DFT results

Q: What does DFT-LDA give for AlIrSc (P-62m)?
A: The cell volume per atom is 16.4 Å³/atom.

Task: estimate the MACE-MPA-0 (machine-learned potential) result for BiAg (Cmcm) (remark: doubtful: it relaxed to a cell whose proportions differ from the given one's by over 8%).
Answer: cell volume per atom 24.9 Å³/atom

Task: estimate the r²SCAN+D3(BJ) result for C$_{30}$H$_{36}$Br$_{2}$N$_{2}$O$_{4}$ (P-1) (under an applied pressure of 1 GPa).
Answer: cell volume per atom 8.6 Å³/atom
Experiment gives C30H36Br2N2O4 (P-1) at ambient pressure a volume of 9.52 Å³/atom (153 K, diffraction).

Q: What does hybrid DFT (HSE06) give for ordered IrSnSe$_{0.5}$S$_{0.5}$ (Pc)?
A: The cell volume per atom is 19.3 Å³/atom.